Calculated properties

crystal & space group & system & functional & result & experimental value \\
\hline
W$_8$Ge$_2$GaSi$_{13}$ & Imm2 & large pair separation & r2SCAN & shortest Ga–Ga distance 5.292 Å & - \\
ordered Ga$_{0.4}$Al$_{0.6}$N & R3m & point defect Va$_\text{N}^{0}$ (site 3 of 5), 40 atoms per supercell & optB88-vdW & theoretical largest eigenvalue gap in the neighborhood of the Fermi level 1.785 eV; theoretical energy gap between occupied and unoccupied states 0.000 eV & Ga0.4Al0.6N (alloy, P63mc): band gap = 5.0 eV (film, 10 K, band-edge photoluminescence peak) \\
intermetallic Rh$_7$Al$_3$ & C2/m & (110) face, 7.8-Å-thick slab & PET-MAD-S 1.6 (machine-learned potential) & surface energy γ 2.34 J/m² & - \\
ordered Hg$_2$NI$_{0.25}$Cl$_{0.75}$ & P-3m1 & - & PET-OMat-S (machine-learned potential) & ΔE$_f$ 0.12 eV atom⁻¹ & - \\